Compound, Space group, System, Method, Remark, Result, experimental value
L12 PtAu3, -, -, DFT-PBE, -, crystallographic density D_x 18.63 g/cm3; average distance from each atom to its closest neighbor 2.915 Å; a 4.122 Å; mean bond length between the Au site and its 12 nearest neighbours 2.915 Å, -
Ba2BiTaO6, C2/m, -1.5% biaxial strain in the (100) plane, DFT-PBEsol, -, strain energy 6.856 meV/atom; mean in-plane stress σ_∥ (positive = tensile) -4.553 GPa, -
lead zirconium niobium oxide Pb2ZrNbO6, "P4mm, tetragonal", at a pressure of 7.5 GPa, DFT-PBEsol, -, volume 13 Å³/atom, -
mercury bismuth titanium oxide HgBi2TiO6, "P4mm, tetragonal", at a pressure of 6 GPa, B3LYP, -, theoretical minimum direct energy gap 3.705 eV, -
WMoS4, -, "sheet, -1.5% biaxial strain in its plane", DFT-HSE06, -, theoretical bandgap energy 2.4 eV, -
silicon(IV) oxide, "C2, monoclinic", (001)-plane biaxial strain: -2%, non-SCC DFTB (tight binding), -, strain energy 3.796 meV/atom; mean in-plane stress σ_∥ (positive = tensile) -1.438 GPa, -
Cu-Al compound CuAl5, "R-3c, rhombohedral", -, PET-OMat-S (machine-learned potential), -, second-order elastic constant C44 4.75 GPa, -
rocksalt titanium(III) nitride, -, "+2% (110) biaxial strain, out-of-plane dimension fixed", DFT-PBEsol, -, N(E) within ~0.2 eV of E_F 0.427 states/eV per atom; average electron speed at the Fermi level 6.966 10⁵ m/s; strain energy 15.74 meV/atom; mean in-plane stress σ_∥ (positive = tensile) 13.22 GPa, -
Cu-Au-Ag compound Cu2AuAg, "Pmm2, orthorhombic", (001)-plane biaxial strain: -0.5%, EAM (force field), -, strain energy 0.371 meV/atom; mean in-plane stress σ_∥ (positive = tensile) -0.809 GPa, -
InAl3As2N2, C2, -, PBE+D3, -, theoretical minimum direct energy gap 1.245 eV, -
WMoTe4, P21/m, +2.4% uniaxial strain along [100], PBE+D3(BJ), -, volume 24 Å³/atom, -
cubic potassium hexabromostannate(IV), "Fm-3m, cubic", (001)-plane biaxial strain: +0.75%, DFT (LDA), -, theoretical bandgap energy 0.8 eV, -
GaBP2, "P3m1, trigonal", (0001)-plane biaxial strain: +1%, PW91, without LO-TO splitting, highest optical phonon frequency at Γ 692 cm⁻¹, -
tantalum manganese cobalt carbide Ta6MnCoC8, "C2/m, monoclinic", -, MACE-MPA-0 (machine-learned potential), without LO-TO splitting, highest optical phonon frequency at Γ 881 cm⁻¹, -
calcium zirconium palladium phosphide CaZrPd4P4, "C2/m, monoclinic", (100)-plane biaxial strain: -0.5%, PW91, -, N(E) within ~0.2 eV of E_F 0.344 states/eV per atom, -
ordered Ga0.75Al0.25N, "Pm, monoclinic", -, DFT-PBEsol, -, volume 11 Å³/atom, -
Hf-Mn-Ni compound Hf2MnNi, "P4/mmm, tetragonal", -, MACE-MPA-0 (machine-learned potential), -, Hill-averaged shear modulus G_H 64.86 GPa; modulus of elasticity (Hill average) 167.3 GPa; second-order elastic constant C11 250.9 GPa; second-order elastic constant C12 85.11 GPa; second-order elastic constant C13 87.50 GPa; second-order elastic constant C33 184.9 GPa, -
KNaCo4Se4, C2/m, +1.5% biaxial strain in the (001) plane, DFT-PBEsol, -, total magnetic moment per atom 0.4 Bohr magnetons per atom, -
InBN2, "R3m, rhombohedral", -, DFT-HSE06, -, theoretical minimum direct energy gap 1.909 eV, -
magnesium zinc oxide Mg4Zn3O7, "R3m, rhombohedral", -, rigid-ion Morse (force field), -, volume 9 Å³/atom, -
Zr2TiPdSi4, Pm, -, DFT-r2SCAN, -, theoretical bandgap energy 0.0 eV, -
AlBN2, "P3m1, trigonal", uniaxial strain ε = -2% along [11-20], HSEsol, -, theoretical bandgap energy 5.2 eV, -
RbLiTaNbO6, "R3m, rhombohedral", -, PW91, -, direction-averaged hole mass m_h (harmonic mean) 1.515 m_e, -
tetragonal lanthanum orthoniobate, -, -, r²SCANh, "doubtful: the step to a band edge, which was taken from another method's bands, may not hold here", theoretical bandgap energy 5.5 eV, "LaNbO4 (C2/c): optical gap 4.35 eV (from a fit that allows for excitons, at an unstated temperature, by diffuse reflectance, on a powder)"